Relaxed structures from a DFT study of Co on Zn's site in ZnTe (F-43m)

They can include metastable forms and reference structures, such as a clean host or a free molecule. Learned potentials proposed many of the starting structures, and made any amorphous part.

A periodic cell (CoTe27Zn26, charge -1, net moment 2 μB), relaxed in HSE06:
54
Lattice="9.1221 0 -9.1221 0 9.1221 -9.1221 9.1221 9.1221 0" pbc="T T T"
Zn 12.154 12.146 -18.208
Zn 15.236 15.241 -18.202
Te 16.785 16.771 -16.793
Te 10.668 10.626 -16.696
Te 13.687 13.686 -16.732
Zn 12.168 9.132 -15.197
Zn 9.155 12.146 -15.21
Zn 15.197 12.178 -15.194
Zn 12.173 15.203 -15.193
Zn 18.198 15.244 -15.239
Zn 15.244 18.197 -15.245
Te 10.641 7.585 -13.691
Te 7.593 10.633 -13.696
Te 13.683 10.635 -13.682
Te 10.635 13.685 -13.68
Te 16.732 13.685 -13.685
Te 13.683 16.738 -13.683
Zn 12.151 6.077 -12.152
Zn 9.124 9.125 -12.174
Zn 15.203 9.137 -12.162
Zn 6.089 12.163 -12.154
Zn 12.171 12.177 -12.167
Zn 15.195 15.203 -12.169
Zn 18.202 12.135 -12.145
Zn 9.165 15.24 -12.129
Zn 12.122 18.197 -12.121
Te 16.717 10.597 -10.651
Te 10.639 4.53 -10.643
Te 7.602 7.594 -10.641
Te 13.687 7.584 -10.645
Te 4.548 10.635 -10.648
Te 10.644 10.639 -10.644
Te 7.6 13.697 -10.643
Te 13.681 13.685 -10.631
Te 10.573 16.771 -10.581
Zn 15.221 12.134 -9.164
Zn 12.127 15.245 -9.166
Co 9.141 0.12 -9.104
Zn 9.123 6.065 -9.12
Zn 6.069 9.126 -9.118
Zn 12.177 9.124 -9.123
Zn 9.123 12.185 -9.121
Te 7.599 4.53 -7.605
Te 4.553 7.585 -7.601
Te 10.641 7.593 -7.603
Te 7.599 10.64 -7.6
Te 13.694 10.636 -7.596
Te 10.642 13.7 -7.602
Zn 6.092 6.078 -6.091
Zn 9.121 9.124 -6.066
Zn 12.155 12.164 -6.087
Te 4.56 4.553 -4.561
Te 7.599 7.585 -4.554
Te 10.648 10.635 -4.548

A periodic cell (CoTe27Zn26, charge +3), relaxed in HSE06:
54
Lattice="9.1221 0 -9.1221 0 9.1221 -9.1221 9.1221 9.1221 0" pbc="T T T"
Te 10.461 10.471 -16.896
Te 13.667 13.643 -16.728
Te 16.69 16.846 -16.682
Zn 9.153 6.098 -15.173
Zn 12.145 9.121 -15.214
Te 10.642 7.607 -13.671
Te 13.683 10.639 -13.684
Te 16.726 13.645 -13.668
Te 10.641 13.658 -13.689
Te 13.683 16.664 -13.682
Te 7.603 10.645 -13.646
Zn 12.161 12.167 -12.158
Zn 6.105 6.081 -12.143
Zn 9.124 9.135 -12.137
Zn 15.215 9.12 -12.147
Te 10.663 16.855 -10.664
Te 10.636 4.559 -10.637
Te 7.605 7.59 -10.643
Te 13.674 7.604 -10.643
Te 4.594 10.637 -10.645
Te 10.643 10.639 -10.642
Te 7.625 13.711 -10.619
Te 13.693 13.656 -10.636
Te 16.891 10.482 -10.469
Zn 6.093 3.041 -9.063
Zn 3.062 6.108 -9.095
Zn 9.121 6.111 -9.12
Zn 15.182 6.102 -9.145
Zn 6.11 9.133 -9.123
Zn 12.14 9.131 -9.126
Zn 9.125 12.165 -9.126
Co 9.102 18.01 -9.115
Te 7.605 4.568 -7.601
Te 4.572 7.615 -7.607
Te 10.645 7.59 -7.606
Te 7.61 10.638 -7.609
Te 13.649 10.64 -7.602
Te 10.618 13.709 -7.625
Zn 9.077 3.039 -6.089
Zn 3.03 3.102 -6.095
Zn 6.065 6.107 -6.063
Zn 12.147 6.08 -6.104
Zn 9.126 9.132 -6.108
Zn 6.092 12.161 -6.093
Zn 5.996 0.105 -5.99
Te 4.562 4.554 -4.562
Te 7.608 7.613 -4.573
Te 10.648 10.639 -4.599
Zn 3.124 0.092 -3.123
Zn 9.103 6.11 -3.061
Zn 0.06 3.033 -3.033
Zn 6.094 3.104 -3.023
Zn 3.049 6.095 -3.046
Zn 3.028 3.031 -0.055

A periodic cell (CoTe27Zn26, charge -3), relaxed in HSE06:
54
Lattice="9.1221 0 -9.1221 0 9.1221 -9.1221 9.1221 9.1221 0" pbc="T T T"
Zn 12.068 12.071 -18.127
Zn 15.261 15.268 -18.122
Te 10.472 10.468 -16.872
Te 16.841 16.856 -16.843
Te 13.658 13.658 -16.734
Zn 12.078 9.231 -15.274
Zn 9.22 12.075 -15.277
Zn 18.127 15.27 -15.262
Zn 15.255 18.144 -15.252
Zn 15.169 12.184 -15.168
Zn 12.169 15.171 -15.185
Te 10.632 7.591 -13.711
Te 7.584 10.64 -13.701
Te 13.675 10.608 -13.68
Te 10.619 13.662 -13.692
Te 16.731 13.664 -13.659
Te 13.673 16.706 -13.672
Zn 9.12 9.125 -12.189
Zn 12.188 12.185 -12.188
Zn 15.191 15.176 -12.165
Zn 12.138 6.107 -12.134
Zn 15.272 9.23 -12.079
Zn 18.129 12.072 -12.07
Zn 6.091 12.164 -12.132
Zn 9.232 15.27 -12.087
Zn 12.09 18.138 -12.086
Te 10.639 4.513 -10.641
Te 7.598 7.59 -10.633
Te 13.711 7.592 -10.631
Te 4.523 10.638 -10.642
Te 10.643 10.644 -10.644
Te 7.596 13.72 -10.634
Te 13.692 13.667 -10.621
Te 16.867 10.472 -10.478
Te 10.497 16.86 -10.498
Zn 15.277 12.078 -9.218
Zn 12.09 15.272 -9.229
Zn 9.12 6.037 -9.115
Zn 6.042 9.126 -9.112
Zn 12.191 9.124 -9.117
Zn 9.118 12.204 -9.114
Co 9.106 18.206 -9.11
Te 7.59 4.519 -7.592
Te 4.52 7.593 -7.6
Te 10.636 7.589 -7.595
Te 7.591 10.641 -7.588
Te 13.701 10.64 -7.584
Te 10.638 13.72 -7.595
Zn 6.097 6.111 -6.091
Zn 12.14 12.165 -6.085
Zn 9.117 9.124 -6.036
Te 4.555 4.566 -4.551
Te 7.601 7.594 -4.516
Te 10.645 10.638 -4.521

A periodic cell (CoTe27Zn26, charge -3), relaxed in HSE06:
54
Lattice="9.1221 0 -9.1221 0 9.1221 -9.1221 9.1221 9.1221 0" pbc="T T T"
Zn 12.149 12.14 -18.206
Zn 15.221 15.229 -18.202
Te 16.772 16.773 -16.78
Te 10.661 10.619 -16.687
Te 13.684 13.683 -16.72
Zn 12.171 9.122 -15.176
Zn 9.145 12.14 -15.199
Zn 12.152 15.189 -15.199
Zn 18.202 15.239 -15.226
Zn 15.227 18.194 -15.231
Te 10.632 7.59 -13.675
Te 7.589 10.624 -13.68
Te 13.675 10.657 -13.676
Te 10.635 13.684 -13.664
Te 16.725 13.686 -13.681
Te 13.671 16.725 -13.675
Zn 15.179 9.118 -12.175
Zn 15.199 15.196 -12.155
Zn 12.145 6.053 -12.147
Zn 9.124 9.114 -12.15
Zn 12.162 12.136 -12.149
Zn 18.202 12.134 -12.145
Zn 6.084 12.16 -12.147
Zn 9.15 15.227 -12.126
Zn 12.12 18.196 -12.123
Te 16.694 10.597 -10.657
Te 10.629 4.529 -10.633
Te 7.593 7.599 -10.631
Te 13.678 7.587 -10.638
Te 4.554 10.627 -10.64
Te 10.634 10.643 -10.631
Te 7.6 13.691 -10.626
Te 13.672 13.688 -10.631
Te 10.573 16.774 -10.576
Zn 15.208 12.134 -9.15
Co 9.121 0.114 -9.105
Zn 9.111 6.047 -9.114
Zn 6.074 9.113 -9.099
Zn 12.156 9.107 -9.125
Zn 9.12 12.143 -9.107
Zn 12.129 15.237 -9.148
Te 7.594 4.524 -7.596
Te 4.553 7.587 -7.588
Te 10.632 7.595 -7.598
Te 7.597 10.642 -7.593
Te 13.679 10.625 -7.593
Te 10.633 13.696 -7.595
Zn 6.082 6.049 -6.08
Zn 9.105 9.106 -6.074
Zn 6.077 12.136 -6.069
Zn 12.151 12.163 -6.081
Te 7.591 7.582 -4.554
Te 10.639 10.628 -4.557
Te 4.554 4.544 -4.55

A periodic cell (CoTe27Zn26, charge -2, net moment 1 μB), relaxed in HSE06 with forces of up to 0.17 eV/Å left:
54
Lattice="9.1221 0 -9.1221 0 9.1221 -9.1221 9.1221 9.1221 0" pbc="T T T"
Zn 12.1 12.109 -18.161
Zn 15.244 15.239 -18.158
Te 10.574 10.532 -16.785
Te 16.824 16.786 -16.824
Te 13.666 13.667 -16.724
Zn 9.191 12.108 -15.251
Zn 15.267 18.167 -15.263
Zn 12.118 9.17 -15.229
Zn 15.178 12.174 -15.178
Zn 12.173 15.189 -15.182
Zn 18.162 15.241 -15.243
Te 10.63 7.578 -13.694
Te 7.59 10.633 -13.7
Te 13.674 10.618 -13.68
Te 10.627 13.669 -13.684
Te 16.72 13.672 -13.669
Te 13.678 16.739 -13.678
Zn 9.119 9.12 -12.18
Zn 12.176 12.173 -12.174
Zn 15.185 15.194 -12.168
Zn 12.142 6.089 -12.137
Zn 15.229 9.171 -12.12
Zn 18.162 12.114 -12.103
Zn 6.086 12.153 -12.143
Zn 9.199 15.249 -12.098
Zn 12.092 18.168 -12.09
Te 10.633 4.521 -10.634
Te 7.592 7.592 -10.634
Te 13.696 7.579 -10.63
Te 16.781 10.538 -10.581
Te 4.529 10.635 -10.641
Te 10.642 10.633 -10.64
Te 7.596 13.695 -10.636
Te 13.682 13.674 -10.625
Te 10.518 16.819 -10.517
Zn 15.252 12.111 -9.189
Zn 12.099 15.252 -9.192
Co 9.085 0.097 -9.09
Zn 9.119 6.058 -9.114
Zn 6.048 9.122 -9.111
Zn 12.184 9.119 -9.115
Zn 9.116 12.182 -9.113
Te 7.596 4.526 -7.597
Te 4.535 7.58 -7.598
Te 10.637 7.592 -7.591
Te 7.59 10.632 -7.589
Te 13.701 10.634 -7.59
Te 10.638 13.694 -7.593
Zn 6.09 6.088 -6.084
Zn 12.15 12.154 -6.08
Zn 9.115 9.121 -6.044
Te 4.553 4.549 -4.55
Te 7.6 7.58 -4.532
Te 10.642 10.636 -4.528

A periodic cell (CoTe27Zn26, charge +3, net moment 2 μB), relaxed in HSE06:
54
Lattice="9.1221 0 -9.1221 0 9.1221 -9.1221 9.1221 9.1221 0" pbc="T T T"
Te 10.629 10.608 -16.738
Te 13.68 13.663 -16.728
Te 16.721 16.723 -16.724
Zn 9.131 6.104 -15.192
Zn 12.164 9.144 -15.202
Zn 15.209 12.18 -15.208
Te 10.642 7.597 -13.679
Te 7.599 10.633 -13.681
Te 13.682 10.633 -13.682
Te 10.637 13.663 -13.684
Te 16.73 13.664 -13.68
Te 13.683 16.706 -13.682
Zn 6.088 6.088 -12.154
Zn 12.161 6.095 -12.159
Zn 9.118 9.141 -12.156
Zn 15.2 9.14 -12.166
Zn 12.157 12.18 -12.157
Te 10.642 4.544 -10.64
Te 7.602 7.586 -10.641
Te 13.679 7.593 -10.641
Te 4.564 10.634 -10.644
Te 10.637 10.632 -10.638
Te 16.731 10.609 -10.634
Te 7.603 13.685 -10.64
Te 13.685 13.664 -10.636
Te 10.643 16.723 -10.644
Zn 6.088 3.041 -9.107
Zn 12.16 3.042 -9.124
Zn 3.051 6.104 -9.109
Zn 9.123 6.093 -9.121
Zn 15.196 6.104 -9.125
Zn 6.088 9.142 -9.126
Zn 12.155 9.139 -9.12
Zn 9.12 12.19 -9.123
Co 9.121 18.22 -9.122
Te 7.604 4.543 -7.602
Te 4.565 7.597 -7.601
Te 10.642 7.582 -7.601
Te 7.605 10.632 -7.604
Te 13.678 10.629 -7.601
Te 10.638 13.685 -7.605
Zn 6.075 0.018 -6.067
Zn 9.121 3.042 -6.084
Zn 3.04 3.063 -6.08
Zn 6.085 6.095 -6.083
Zn 12.16 6.09 -6.083
Zn 9.124 9.139 -6.087
Te 4.559 4.555 -4.562
Te 7.602 7.593 -4.563
Te 10.643 10.629 -4.565
Zn 3.054 0.019 -3.045
Zn 0.013 3.042 -3.033
Zn 6.085 3.066 -3.038
Zn 9.12 6.104 -3.047

A periodic cell (CoTe27Zn26, net moment 3 μB), relaxed in DD-RSH-CAM:
54
Lattice="9.1221 0 -9.1221 0 9.1221 -9.1221 9.1221 9.1221 0" pbc="T T T"
Te 10.643 10.643 -16.722
Te 13.678 13.677 -16.724
Te 16.709 16.706 -16.71
Zn 9.123 6.081 -15.195
Zn 12.163 9.133 -15.202
Zn 15.205 12.168 -15.202
Te 10.642 7.602 -13.684
Te 7.602 10.642 -13.683
Te 13.682 10.641 -13.683
Te 10.642 13.677 -13.687
Te 16.725 13.678 -13.679
Te 13.683 16.725 -13.682
Zn 9.124 3.045 -12.158
Zn 6.082 6.087 -12.161
Zn 12.164 6.09 -12.162
Zn 9.122 9.127 -12.162
Zn 15.204 9.133 -12.161
Zn 12.164 12.168 -12.16
Te 10.657 16.706 -10.656
Te 10.643 4.561 -10.643
Te 7.601 7.6 -10.642
Te 13.685 7.602 -10.642
Te 4.561 10.642 -10.642
Te 10.642 10.64 -10.642
Te 16.72 10.645 -10.644
Te 7.603 13.684 -10.641
Te 13.687 13.678 -10.639
Zn 6.085 3.045 -9.118
Zn 12.16 3.044 -9.121
Zn 3.049 6.081 -9.119
Zn 9.123 6.086 -9.121
Zn 15.197 6.08 -9.121
Zn 6.082 9.127 -9.121
Zn 12.164 9.127 -9.12
Zn 9.123 12.168 -9.121
Co 9.121 18.221 -9.123
Te 7.601 4.561 -7.6
Te 4.559 7.602 -7.6
Te 10.642 7.6 -7.601
Te 7.602 10.641 -7.602
Te 13.683 10.641 -7.601
Te 10.641 13.684 -7.602
Zn 6.08 0.008 -6.077
Zn 3.04 3.047 -6.081
Zn 9.123 3.044 -6.083
Zn 6.082 6.09 -6.078
Zn 12.164 6.087 -6.08
Zn 9.123 9.127 -6.08
Te 4.561 4.559 -4.561
Te 7.602 7.602 -4.558
Te 10.642 10.641 -4.56
Zn 3.045 0.008 -3.042
Zn 6.084 3.047 -3.038
Zn 9.124 6.081 -3.046

A periodic cell (CoTe27Zn26, charge -1, net moment 2 μB), relaxed in DD-RSH-CAM:
54
Lattice="9.1221 0 -9.1221 0 9.1221 -9.1221 9.1221 9.1221 0" pbc="T T T"
Zn 12.157 12.149 -18.209
Zn 15.234 15.237 -18.204
Te 16.769 16.759 -16.776
Te 10.676 10.641 -16.688
Te 13.688 13.688 -16.732
Zn 12.168 9.13 -15.196
Zn 9.153 12.149 -15.207
Zn 15.198 12.177 -15.195
Zn 12.172 15.203 -15.194
Zn 18.2 15.239 -15.237
Zn 15.238 18.198 -15.24
Te 10.641 7.583 -13.69
Te 7.592 10.635 -13.696
Te 13.683 10.636 -13.682
Te 10.635 13.687 -13.679
Te 16.732 13.687 -13.685
Te 13.684 16.737 -13.683
Zn 12.151 6.075 -12.152
Zn 9.124 9.125 -12.175
Zn 15.202 9.134 -12.163
Zn 6.087 12.162 -12.156
Zn 12.171 12.177 -12.166
Zn 15.196 15.203 -12.169
Zn 18.203 12.139 -12.149
Zn 9.164 15.236 -12.131
Zn 12.128 18.198 -12.127
Te 4.548 10.637 -10.65
Te 16.708 10.615 -10.659
Te 10.639 4.53 -10.643
Te 7.602 7.596 -10.64
Te 13.686 7.582 -10.646
Te 10.643 10.64 -10.643
Te 7.599 13.696 -10.645
Te 13.68 13.687 -10.632
Te 10.591 16.759 -10.596
Zn 15.217 12.138 -9.163
Zn 12.13 15.24 -9.164
Co 9.141 0.117 -9.104
Zn 9.123 6.063 -9.12
Zn 6.068 9.126 -9.119
Zn 12.178 9.124 -9.123
Zn 9.123 12.185 -9.121
Te 7.599 4.53 -7.605
Te 4.554 7.583 -7.601
Te 10.641 7.594 -7.603
Te 7.6 10.641 -7.6
Te 13.694 10.638 -7.594
Te 10.644 13.699 -7.6
Zn 6.092 6.076 -6.091
Zn 9.121 9.124 -6.065
Zn 12.157 12.164 -6.086
Te 4.561 4.554 -4.561
Te 7.599 7.583 -4.556
Te 10.649 10.637 -4.548

A periodic cell (CoTe27Zn26, charge -2, net moment 1 μB), relaxed in DD-RSH-CAM:
54
Lattice="9.1221 0 -9.1221 0 9.1221 -9.1221 9.1221 9.1221 0" pbc="T T T"
Zn 12.139 12.142 -18.201
Zn 15.223 15.224 -18.198
Te 16.759 16.744 -16.757
Te 10.661 10.62 -16.686
Te 13.677 13.679 -16.72
Zn 12.163 9.123 -15.184
Zn 9.15 12.146 -15.207
Zn 15.188 12.157 -15.193
Zn 12.16 15.204 -15.193
Zn 18.199 15.22 -15.223
Zn 15.232 18.196 -15.229
Te 10.641 7.581 -13.685
Te 7.595 10.636 -13.691
Te 13.679 10.634 -13.67
Te 10.632 13.683 -13.671
Te 16.724 13.68 -13.682
Te 13.678 16.729 -13.673
Zn 9.118 9.113 -12.171
Zn 15.19 9.114 -12.16
Zn 12.159 12.159 -12.161
Zn 15.192 15.194 -12.159
Zn 12.144 6.063 -12.146
Zn 18.196 12.136 -12.142
Zn 6.08 12.155 -12.149
Zn 9.155 15.229 -12.125
Zn 12.122 18.197 -12.12
Te 16.688 10.618 -10.661
Te 10.634 4.525 -10.631
Te 7.595 7.602 -10.633
Te 13.69 7.574 -10.635
Te 4.538 10.636 -10.632
Te 10.64 10.64 -10.636
Te 7.594 13.692 -10.636
Te 13.668 13.684 -10.624
Te 10.593 16.752 -10.588
Zn 15.208 12.139 -9.153
Co 9.109 0.103 -9.11
Zn 9.11 6.058 -9.121
Zn 6.058 9.114 -9.11
Zn 12.168 9.109 -9.125
Zn 9.111 12.163 -9.118
Zn 12.125 15.226 -9.149
Te 7.599 4.528 -7.595
Te 4.543 7.584 -7.585
Te 10.637 7.594 -7.595
Te 7.593 10.642 -7.589
Te 13.695 10.629 -7.593
Te 10.639 13.686 -7.59
Zn 6.086 6.066 -6.083
Zn 9.105 9.11 -6.064
Zn 12.153 12.145 -6.077
Te 4.559 4.551 -4.55
Te 7.596 7.578 -4.538
Te 10.636 10.629 -4.535

A periodic cell (CoTe27Zn26, charge +3), relaxed in DD-RSH-CAM:
54
Lattice="9.1221 0 -9.1221 0 9.1221 -9.1221 9.1221 9.1221 0" pbc="T T T"
Te 10.612 10.534 -16.744
Te 13.675 13.651 -16.734
Te 16.694 16.79 -16.713
Zn 9.131 6.113 -15.188
Zn 12.184 9.129 -15.176
Te 10.641 7.595 -13.67
Te 7.596 10.645 -13.662
Te 13.692 10.649 -13.675
Te 16.735 13.648 -13.669
Te 10.636 13.667 -13.675
Te 13.681 16.681 -13.676
Zn 12.15 6.078 -12.158
Zn 9.116 9.144 -12.151
Zn 12.158 12.183 -12.151
Zn 6.092 6.079 -12.15
Te 4.589 10.644 -10.655
Te 10.635 16.818 -10.656
Te 10.628 4.529 -10.628
Te 7.603 7.583 -10.643
Te 13.66 7.583 -10.647
Te 16.762 10.502 -10.605
Te 10.638 10.63 -10.637
Te 7.621 13.712 -10.625
Te 13.687 13.66 -10.623
Zn 6.096 3.019 -9.093
Zn 3.042 6.13 -9.114
Zn 9.122 6.101 -9.121
Zn 15.186 6.108 -9.132
Zn 6.095 9.143 -9.13
Zn 12.153 9.14 -9.119
Zn 9.124 12.186 -9.125
Co 9.112 18.157 -9.097
Te 7.619 4.533 -7.614
Te 4.576 7.602 -7.605
Te 10.645 7.583 -7.604
Te 7.614 10.631 -7.613
Te 13.658 10.642 -7.593
Te 10.62 13.717 -7.624
Zn 9.114 3.031 -6.083
Zn 3.029 3.103 -6.101
Zn 6.08 6.086 -6.09
Zn 12.156 6.083 -6.09
Zn 9.131 9.141 -6.094
Zn 6.097 12.178 -6.094
Zn 6.025 0.057 -6.021
Te 4.564 4.558 -4.565
Te 7.6 7.592 -4.589
Te 10.661 10.646 -4.598
Zn 3.092 0.056 -3.091
Zn 9.117 6.124 -3.05
Zn 6.058 9.11 -3.061
Zn 0.034 3.009 -3.029
Zn 6.098 3.098 -3.026
Zn 3.031 3.017 -0.017

A periodic cell (CoTe27Zn26, charge -3), relaxed in DD-RSH-CAM:
54
Lattice="9.1221 0 -9.1221 0 9.1221 -9.1221 9.1221 9.1221 0" pbc="T T T"
Zn 12.111 12.128 -18.195
Zn 15.216 15.22 -18.168
Te 10.578 10.59 -16.767
Te 13.66 13.665 -16.709
Te 16.693 16.78 -16.693
Zn 6.07 9.126 -15.171
Zn 12.101 9.111 -15.25
Zn 9.152 12.132 -15.233
Zn 15.168 12.125 -15.173
Zn 18.155 15.188 -15.231
Te 10.614 7.583 -13.704
Te 13.669 10.578 -13.685
Te 7.596 10.668 -13.656
Te 10.639 13.67 -13.686
Te 16.714 13.652 -13.653
Te 13.682 16.707 -13.67
Zn 12.14 6.106 -12.162
Zn 3.052 9.12 -12.16
Zn 9.132 9.111 -12.166
Zn 12.177 12.127 -12.19
Zn 15.231 9.135 -12.122
Zn 18.195 12.112 -12.107
Zn 6.095 12.205 -12.127
Zn 9.175 15.217 -12.133
Zn 15.213 15.172 -12.143
Te 10.652 16.777 -10.655
Te 10.646 4.55 -10.642
Te 7.605 7.611 -10.625
Te 13.691 7.584 -10.624
Te 16.776 10.563 -10.572
Te 4.563 10.662 -10.63
Te 10.653 10.658 -10.642
Te 7.611 13.741 -10.61
Te 13.7 13.654 -10.642
Zn 15.242 12.118 -9.158
Zn 12.117 15.183 -9.201
Zn 9.118 6.069 -9.113
Zn 6.059 9.106 -9.099
Zn 12.173 9.133 -9.125
Zn 9.114 12.15 -9.114
Co 9.124 18.141 -9.104
Te 7.59 4.551 -7.584
Te 4.523 7.579 -7.617
Te 10.638 7.612 -7.595
Te 7.587 10.649 -7.579
Te 13.684 10.659 -7.582
Te 10.624 13.727 -7.606
Zn 6.067 6.105 -6.09
Zn 12.146 6.066 -6.081
Zn 9.107 9.128 -6.057
Zn 12.135 12.195 -6.093
Te 4.558 4.572 -4.548
Te 7.604 7.583 -4.539
Te 10.648 10.656 -4.548

A periodic cell (CoTe27Zn26, charge +3, net moment 2 μB), relaxed in DD-RSH-CAM with forces of up to 0.10 eV/Å left:
54
Lattice="9.1221 0 -9.1221 0 9.1221 -9.1221 9.1221 9.1221 0" pbc="T T T"
Te 10.654 10.634 -16.712
Te 13.679 13.663 -16.728
Te 16.697 16.697 -16.698
Zn 9.131 6.099 -15.188
Zn 12.168 9.141 -15.197
Zn 15.21 12.178 -15.209
Te 10.642 7.598 -13.68
Te 7.599 10.633 -13.681
Te 13.682 10.637 -13.683
Te 10.637 13.663 -13.686
Te 16.73 13.664 -13.679
Te 13.683 16.705 -13.682
Zn 6.089 6.088 -12.153
Zn 12.161 6.096 -12.159
Zn 9.118 9.14 -12.158
Zn 15.195 9.136 -12.171
Zn 12.156 12.177 -12.155
Te 16.706 10.635 -10.66
Te 10.668 16.697 -10.669
Te 10.643 4.546 -10.641
Te 7.603 7.588 -10.641
Te 13.68 7.595 -10.641
Te 4.564 10.634 -10.644
Te 10.636 10.632 -10.637
Te 7.603 13.687 -10.64
Te 13.686 13.663 -10.635
Zn 6.085 3.045 -9.107
Zn 12.163 3.046 -9.126
Zn 3.054 6.099 -9.11
Zn 9.122 6.092 -9.121
Zn 15.193 6.099 -9.125
Zn 6.087 9.14 -9.125
Zn 12.156 9.137 -9.12
Zn 9.12 12.189 -9.123
Co 9.122 18.226 -9.121
Te 7.603 4.546 -7.601
Te 4.565 7.598 -7.601
Te 10.641 7.585 -7.601
Te 7.606 10.632 -7.605
Te 13.678 10.628 -7.6
Te 10.638 13.685 -7.605
Zn 6.073 0.019 -6.065
Zn 9.119 3.046 -6.081
Zn 3.039 3.061 -6.081
Zn 6.085 6.096 -6.083
Zn 12.159 6.09 -6.085
Zn 9.124 9.137 -6.086
Te 4.559 4.555 -4.563
Te 7.603 7.594 -4.562
Te 10.643 10.628 -4.564
Zn 9.12 6.098 -3.05
Zn 3.057 0.02 -3.047
Zn 0.013 3.045 -3.035
Zn 6.085 3.065 -3.038
